First-principles data

formula	space group	system	functional	remark	result	experiment
ordered Cd0.25Zn0.75O	P-4m2, No. 115	-1.5% biaxial strain parallel to (001)	HSE06	-	lattice parameter along the a axis 3.265 angstrom; lattice parameter c 9.696 angstrom; density ρ 5.984 g/cm3; mean nearest-neighbour distance 2.011 angstrom; shortest O–X distance (X in the first shell) 1.987 angstrom; first-shell O bond distance (max.) 2.184 angstrom	-
Ru-Au compound RuAu7	I4/mmm, No. 139	-	PBEsol	-	volume 16.6 Å³/atom	-
scandium yttrium gallium nitride (Sc2Y2GaN5)	R-3m, No. 166	-	PET-OMat-S (machine-learned potential)	-	minimum optical phonon frequency ω_min at the Γ point (imaginary modes negative) 58.25 cm^-1	-
Cu2BeSiSe4	Pmm2, No. 25	-	PBEsol	doubtful: it relaxed to a cell whose proportions differ from the given one's by over 8%	relative energy E_rel (reference: I-42m ordering) 32.30 meV per atom	-
fluorite AmO2	-	+0.75% biaxial strain parallel to (001)	PBEsol	doubtful	electronic DOS in a window of about ±0.2 eV centered on the Fermi energy 0.974 states/eV per atom; average Fermi velocity 1.884 10⁵ m/s; degree of spin polarisation around E_F 100 %	-
CdMgSTe	R3m, No. 160	-	PBEsol	-	bulk modulus B 46 GPa	-
yttrium scandium aluminum nitride (Y6ScAlN8)	P2/m, No. 10	-	LDA	doubtful: it includes the strain energy of another functional's geometry	E_form -1.92 eV per atom	-
Ir5Pd	P4/mmm	on the lattice of Pt5Pd	PBEsol	-	elastic stiffness coefficient c33 400.3 GPa; elastic stiffness coefficient c44 166.3 GPa; isotropic Poisson ratio (VRH) 0.247; polycrystalline longitudinal sound velocity 4.815 km s⁻¹; v_t (polycrystal) 2.791 km s⁻¹; Debye temperature derived from elastic moduli 374.5 K	-
Rb2CuAuC4	P4/mmm	-	PBEsol	-	elastic stiffness coefficient c33 365.6 GPa; elastic stiffness coefficient c44 1.38 GPa; isotropic Poisson ratio (VRH) 0.294	-
Ag2AuIn	P4/mmm	-	SCAN+rVV10	-	electronic DOS in a window of about ±0.2 eV centered on the Fermi energy 0.267 states/eV per atom; average Fermi velocity 13.10 10⁵ m/s	-
Zr2Si3C5	I-4m2	-	PBEsol	-	electronic DOS in a window of about ±0.2 eV centered on the Fermi energy 0.113 states/eV per atom	-
niobium carbide (Nb6C)	P-31m, No. 162	-	MACE-MPA-0 (machine-learned potential)	-	volume 17.0 Å³/atom	-
Ta-Co compound Ta2Co7	C2/m, No. 12	-	HSE06	-	net magnetic moment μ 1.34 μB per atom	-
C6H22Cl4N2Sn	P-1, No. 2	-	PET-MAD-S 1.6+D3(BJ) (machine-learned potential)	-	E_form -0.38 eV per atom	-
Nb2Cr3N5	P-6m2	-	PBEsol	-	volume 9.0 Å³/atom	-
Ti5Co4Ag	P4/mmm	+1.5% uniaxial strain along [110], other dimensions held	r2SCAN	doubtful	net magnetic moment μ 0.47 μB per atom	-
Zr-Au-Al compound ZrAu2Al	Fm-3m, No. 225	-	PBEsol	-	isotropic Poisson ratio (VRH) 0.426; polycrystalline longitudinal sound velocity 3.935 km s⁻¹; v_t (polycrystal) 1.414 km s⁻¹; Debye temperature derived from elastic moduli 183.3 K	-
ruthenium germanide (Ru3Ge)	Fm-3m, No. 225	-	GAM	doubtful: the cell is unstable against strain in DFT	Voigt–Reuss–Hill shear modulus 56.91 GPa; VRH Young's modulus 156.8 GPa; elastic stiffness coefficient c11 224.8 GPa; elastic stiffness coefficient c12 206.8 GPa; elastic stiffness coefficient c44 149.4 GPa; isotropic Poisson ratio (VRH) 0.377	-
Ta-Ti-W-Ir compound Ta3Ti3WIr5	Cmm2, No. 35	at p = 5 GPa	r2SCAN	-	first-shell Ta bond distance (max.) 3.498 angstrom; volume change -1.825 %	-
gallium sulfide (GaS)	R-3m, No. 166	+1% biaxial strain parallel to (10-10)	rev-vdW-DF2	-	directionally averaged hole effective mass (harmonic mean) 0.395 m₀; ΔE vs. the undeformed cell 0.722 meV per atom; mean in-plane stress σ_∥ (positive = tensile) 0.715 GPa	-
KNa4Br5	Immm	-	PBEsol	-	directionally averaged hole effective mass (harmonic mean) 1.054 m₀; Voigt–Reuss–Hill shear modulus 10.81 GPa; VRH Young's modulus 27.42 GPa; isotropic Poisson ratio (VRH) 0.268; polycrystalline longitudinal sound velocity 3.290 km s⁻¹	-
CuAlF6	P-3	-1.6% biaxial strain in the (0001) plane	HSE06	doubtful	computed bandgap 3.54 eV	-
Sr2GeO2S2	C2/m, No. 12	-	PBEsol	-	volume 18.1 Å³/atom	-
ZrHf3As4O2	Amm2, No. 38	-	r2SCAN	-	electronic DOS in a window of about ±0.2 eV centered on the Fermi energy 0.123 states/eV per atom	-
InGa3SbAs3	P1	on the lattice of InAl3SbAs3	r2SCAN	-	bulk modulus B 61 GPa	-
uranium palladium germanide (UPd2Ge2)	I4/mmm, No. 139	-	LDA	-	electronic DOS in a window of about ±0.4 eV centered on the Fermi energy 1.652 states/eV per atom; highest spin moment of any atom 1.950 μ_B	ordered moment = 1.97 μB (powder, for U, 4.2 K, neutron diffraction)
titanium platinum nickel silicide (Ti2PtNiSi2)	R3m, No. 160	uniaxial strain ε = -1.2% along [11-20]	SCAN+rVV10	-	ΔE vs. the undeformed cell 1.596 meV per atom; σ (uniaxial, tension positive) -2.897 GPa	-
Ag-Cu compound AgCu8	P-31m, No. 162	uniaxial strain ε = +1% along [1-100]	r2SCAN	-	volume 12.2 Å³/atom	-
hafnium molybdenum germanide (Hf4MoGe3)	I4/mcm, No. 140	-	HSE06	-	electronic DOS in a window of about ±0.4 eV centered on the Fermi energy 0.355 states/eV per atom	-
InBi	P4/nmm	+4.5% biaxial strain in the (100) plane	WC	doubtful	electronic DOS in a window of about ±0.2 eV centered on the Fermi energy 0.316 states/eV per atom; average Fermi velocity 6.224 10⁵ m/s	-
cobalt iridium silicide (Co3Ir2Si5)	C2/m, No. 12	-	PBEsol	-	volume 11.9 Å³/atom	-
rubidium mercury scandium telluride (RbHg2ScTe4)	I222, No. 23	-	rev-vdW-DF2	-	volume 37.9 Å³/atom	-